Crystal  Symmetry  Case  lab value  Functional  Remark  Result
SrMgCu2As2  No. 164  -  -  PET-MAD-S 1.6 (machine-learned potential)  -  volume 19.1 Å³ per atom
Cu4MnTe4  I-42m  -  -  AM05  -  density of states within about 0.2 eV of the Fermi level 0.454 states/eV per atom; spin polarisation near the Fermi level 32.97 %; largest spin moment on one atom 3.624 μB
Ti2GeN  No. 166  -  -  PET-MAD-S 1.6 (machine-learned potential)  -  elastic constant C44 91.82 GPa; Poisson's ratio (Hill average) 0.275; longitudinal speed of sound in a polycrystal 6.652 km/s; transverse speed of sound in a polycrystal 3.708 km/s; elastic Debye temperature 524.8 K
HZO  No. 115  +2.4% biaxial strain in (001), no Poisson relaxation  -  AM05  doubtful  hole mass (harmonic mean over directions) 1.391 m_e
CsCrTeO6  No. 149  under 5 GPa  -  MACE-MPA-0+D3(BJ) (machine-learned potential)  -  volume 15.8 Å³ per atom
Co6SiSb  No. 123  -2.25% uniaxial deformation along [001]  -  SevenNet-l3i5 (machine-learned potential)  -  energy relative to the unstrained cell 1.878 meV/atom; uniaxial stress, positive in tension -2.172 GPa
ZrNb3C2P2  No. 156  -  -  MACE-MPA-0 (machine-learned potential)  -  formation energy -0.88 eV per atom
Ti3ZrO  No. 221  -  -  r²SCAN+rVV10  -  density of states within about 0.2 eV of the Fermi level 0.699 states/eV per atom
nickel(II) oxide  No. 166  uniaxial [1-100] strain of +1.5%, laterally clamped  unstrained NiO (R-3m): band gap = 4.0 eV (powder, O K-edge x-ray emission and absorption)  hybrid DFT (HSE06)  doubtful: the k-points may have missed a band edge, or a crossing of bands  calculated band gap 4.65 eV
BaRh3Sn2  No. 191  biaxially strained by -1% in the (11-20) plane  -  DFT (r2SCAN)  -  lattice constant a 6.045 Å; lattice constant c 3.924 Å; density 9.055 g/cm³; mean distance to the nearest neighbour 2.768 Å; shortest distance from Ba to its first shell of neighbours 3.471 Å; longest distance from Ba to its first shell of neighbours 3.924 Å
Ru9Co  No. 187  -  -  SevenNet-0 (machine-learned potential)  -  volume 13.6 Å³ per atom
ZnMoO4  I41/a  -  ZnMoO4 (wolframite, P2/c): band gap = 3.22 eV  DFT-PBEsol  -  calculated smallest direct gap 1.754 eV
HIrS2  Pmn21  -  -  r²SCAN+D3(BJ)  -  onset of strong absorption (10 per μm) 1.408 eV; refractive index at 193 nm 2.305; extinction coefficient at 193 nm 1.391
BaSrAgP  No. 216  -  -  AM05  without LO-TO splitting  highest zone-center phonon 141 cm⁻¹
VCoGe2  No. 129  -  -  DFT-PBEsol  -  volume 13.2 Å³ per atom
Rb3IrH6  No. 225  under 3 GPa  -  HSEsol  -  calculated smallest direct gap 4.750 eV; median energy of the optical transitions 9.106 eV